DFT results

formula	symmetry	case	observed	functional	remark	calculated energy gap [eV]
Sc2RuSn(110) surface	P4/mmm	film thickness 4.5 Å	-	DFT (PBEsol)	-	0.0
Cs2MnBr6	Fm-3m	-	-	hybrid DFT (HSE06)	-	1.2
Sr2LuBiO6	P21/c	(010) surface, 11.9 Å film	-	HSE12s+SOC	-	2.7
Ba2SH2	P-3m1	(11-20) surface, 8.9 Å film	-	DFT (LDA)	-	2.0
Ba2Sr2N2FBr	P2/m	-	-	DFT (r2SCAN)	-	1.5
La3Cu(100) surface	Imm2	film thickness 5.4 Å	-	HISS	-	0.0
ordered Zr0.5Ti0.5GeO4	Cmm2	-	-	HISS	-	4.5
Au8In	C2/m	-	-	hybrid DFT (HSE06)	-	0.0
HgHI	P1	two-dimensional (2D) nanosheet, 1-layer-thick film	-	r2SCAN+D3(BJ)	-	2.1
ordered Zr2CTe0.5Se0.5(11-20) surface	P-6m2	film thickness 3.5 Å	-	hybrid DFT (HSE06)	-	0.0
TiAu2(101) surface	I4/mmm	film thickness 12.7 Å	-	PBEsol+DMFT	-	0.0
Cs2TlVSe4	I-42m	(100) surface, 4.2 Å film	-	vdW-DF2	-	1.5
Ba2HoTaO6	Fm-3m	(110) surface, 5.9 Å film	-	DFT (PBEsol)	-	0.6
Ti3ZnN	R-3m	-	-	HISS	-	0.0
Zr5Ru4Ni	P4/mmm	(101) surface, 9.5 Å film	-	DFT (r2SCAN)	-	0.0
Ca2AgGaN(001) surface	P2_1/m	film thickness 14.7 Å	-	hybrid DFT (HSE06)	-	0.0
Zr4NbZn5(110) surface	P4/mmm	film thickness 7.1 Å	-	r2SCAN+SOC	-	0.0
iron monoaluminide(110) surface	Imma	film thickness 9.6 Å	bulk FeAl (Pm-3m): band gap 0 eV (metallic, no gap)	hybrid DFT (HSE06)	-	0.0
MoPd7Rh	Fmm2	-	-	hybrid DFT (HSE06)	-	0.0
RaMgPH	P3m1	-	-	SOGGA	-	1.7
barium zincate(100) surface	Pna2_1	film thickness 9.5 Å	-	r2SCAN+D3(BJ)	-	1.9
Y6In3O2	I4/mmm	(101) surface, 4.6 Å film	-	DFT (r2SCAN)	-	0.0
RbK2OsO4(100) surface	I-4m2	film thickness 12.7 Å	-	DFT (r2SCAN)	doubtful: the gap is so narrow that the bands may be crossed or inverted	0.0
ScZrZn2	Fm-3m	(110) surface, 9.3 Å film	-	hybrid DFT (HSE06)	-	0.0
SrTl3	-	(111) film, about 8 Å thick, with Ca for the outermost Sr	-	hybrid DFT (HSE06)	-	0.0
Ga4Al2PSb5	R3	-	-	hybrid DFT (HSE06)	-	0.6
Nb2Co7	C2/m	-	-	DFT (r2SCAN)	doubtful	0.0
SnGe2(001) surface	Cmcm	10.3 Å film with H-terminated surfaces	-	DFT (r2SCAN)	-	0.0
MnFe5Ni4	Pmmm	-	-	hybrid DFT (HSE06)	-	0.0
Nb5Mo4Ru(110) surface	P4/mmm	film thickness 9.0 Å	-	hybrid DFT (HSE06)	-	0.0
L21 TiFe2Sn	-	-	-	B1WC	-	1.3
Al3Ga2N3As2	C2	-	-	PBE0	-	2.7